When Pb2ZnSeTe2 [P3m1] (at 3 GPa) is calculated with DFT (LDA), the polycrystalline shear modulus in the Voigt-Reuss-Hill approximation is 15.54 GPa, the E_VRH is 43.30 GPa, the C11 is 77.93 GPa, the C12 is 61.81 GPa, the C13 is 59.42 GPa and the C33 is 94.38 GPa.

We ran PET-OMat-S (machine-learned potential) on WMoS2Se2 [P-6m2] (remark: doubtful: it includes the strain energy of another functional's geometry) and found that its formation energy is -0.72 eV/atom.

When indium gallium antimonide (InGaSb2) [P3m1] (-2% uniaxial strain along [1-100]) is calculated with DFT-PBE, the a-axis lattice constant is 4.472 Å, the length of lattice vector c is 7.501 Å, the volumetric mass density is 5.400 g cm⁻³, the mean distance to the closest neighbouring atom is 2.732 Å, the shortest In–neighbor distance in the first coordination shell is 2.806 Å and the maximum first-shell bond length around indium is 2.871 Å.

We ran DFT-PBEsol on ThCo5 intermetallic [P6/mmm] and found that its magnetization M is 1.01 μ_B/atom. Experiment gives ThCo5 (P6/mmm) a saturation moment per atom of 0.783 μB (0 K).

We ran DFT-PBE on tin silicide (SnSi3) [P-4m2] (on the lattice of GeSi3) and found that its compression modulus is 113 GPa.

When gold thallium selenide (AuTlSe2) [I-4m2] (-0.5% biaxial strain in the (001) plane) is calculated with optB88-vdW, the volume is 26.7 Å³/atom.

We ran DFT-PBEsol on 15R-silicon carbide (+0.5% uniaxial strain along [0001]) and found that its average transverse strain is -0.047 %.

When Ag2Cu2Al intermetallic [R3m] (+3.6% uniaxial strain along [0001], other dimensions held) is calculated with BLYP (remark: doubtful: the k-mesh, or the interpolation on it, may be too coarse), the density of electronic states g(E) within roughly 0.2 eV on either side of the Fermi level is 0.298 states/eV per atom.

When PtPdSi2 [Pmn21] (-1% uniaxial strain along [100]) is calculated with DFT (LDA), the a-axis lattice constant is 3.492 Å, the b-axis lattice constant is 5.559 Å, the length of lattice vector c is 5.982 Å, the volumetric mass density is 10.23 g cm⁻³, the mean distance to the closest neighbouring atom is 2.417 Å and the shortest Pd–neighbor distance in the first coordination shell is 2.411 Å.

We ran PET-MAD-S 1.6 (machine-learned potential) on BAlAsSb [Pmm2] and found that its formation energy is 0.08 eV/atom.

We ran WC on beryllium gallium oxide (BeGa2O4) [P21/m] and found that its volume is 11.4 Å³/atom.

We ran MACE-MPA-0 (machine-learned potential) on ScAsO4 [I41/a] and found that its min. optical phonon freq. at Γ (imag. as negative) is 162.6 cm^-1.

We ran DFT-PBEsol on alpha-tungsten trioxide [P4/nmm] and found that its volume is 13.9 Å³/atom. In experiments on WO3 (P4/nmm), the volume is 13.83 Å³/atom (diffraction).

We ran DFT-PBE on barium lead zirconium oxide (BaPbZr2O6) [Pmm2] (+3% biaxial strain in the (001) plane, other dimensions held) and found that its computed minimum direct band gap is 3.249 eV.

We ran r²SCAN+rVV10 on tantalum ditelluride [P63/mmc] and found that its computed energy gap is 0.00 eV. In experiments on TaTe2 (C2/m), the band gap is 0 eV (metallic, no gap).

When zirconium silicate [P2] is calculated with BLYP, the computed energy gap is 4.70 eV. Experiment gives ZrSiO4 (body-centred tetragonal, I41/amd) a band gap of 6.5 eV (approximate).

When lanthanum bismuth aluminum oxide (LaBiAl2O6) [I-42m] is calculated with PBE0@PBE, the computed minimum direct band gap is 4.834 eV.

When an ultrathin sheet of tungsten molybdenum sulfide (WMoS4) (-0.75% biaxial strain in its plane) is calculated with DFT-HSE06, the electron affinity χ is 3.88 eV.

When L12 TiPt3 is calculated with DFT-PBE, the compression modulus is 236 GPa.

When an ultrathin sheet of SnGeSb4Te8 (+2% biaxial strain in its plane) is calculated with DFT-PBEsol, the strain energy per atom is 5.262 meV atom⁻¹ and the average in-plane stress σ2D (+ tensile, − compressive) is 2.006 N/m.

We ran WC on CsLiClBr [R3m] (at 0.5 GPa) and found that its hole effective mass (harmonic mean over directions) is 1.264 mₑ.

When As2OTe2 [P4/nmm] (at 6 GPa) is calculated with LDA (VWN) (remark: doubtful), the density of electronic states g(E) within roughly 0.2 eV on either side of the Fermi level is 0.139 states/eV per atom.

When GaAlAsSb [R3m] is calculated with SCAN, the computed minimum direct band gap is 0.776 eV.

We ran EAM (force field) on NiAgCu2 [R-3m] and found that its compression modulus is 115 GPa.

When gallium indium oxide (GaIn3O6) [R3] (on the lattice of ScIn3O6) is calculated with DFT-PBEsol, the effective mass of electrons is 0.14 mₑ.

We ran rSCAN on periclase (magnesium oxide) (+1.5% uniaxial strain along [111]) and found that its computed minimum direct band gap is 5.058 eV. Measurements on unstrained MgO (Fm-3m) find a band gap of 7.8 eV.

We ran DFT-PBEsol on Sn5C4Ge [R3m] (at 2.5 GPa) and found that its computed energy gap is 0.00 eV.

When an ultrathin sheet of Sb2Ge3O9 (+0.5% uniaxial strain in its plane, at right angles to a shortest lattice vector) is calculated with DFT (LDA), the ionization potential is 6.63 eV.

When TaNbMoP3 [P-6] is calculated with PET-OMAD-S (machine-learned potential), the volume is 15.0 Å³/atom.

We ran DFT (LDA) on MoSeTe [P-6m2] (-1.5% biaxial strain in the (0001) plane) (remark: without LO-TO splitting) and found that its highest optical phonon frequency at Γ is 347 cm^-1.

We ran DFT-r2SCAN on Hf8Mo4CN3 [P-3m1] and found that its volumetric mass density is 12.43 g cm⁻³, its mean distance to the closest neighbouring atom is 2.424 Å, its a-axis lattice constant is 3.138 Å, its length of lattice vector c is 29.23 Å and its mean distance between the hafnium site and the 3 closest atoms is 2.259 Å.

We ran DFT-r2SCAN on K3CrGe2O7 [C2/c] and found that its magnetization M is 0.00 μ_B/atom.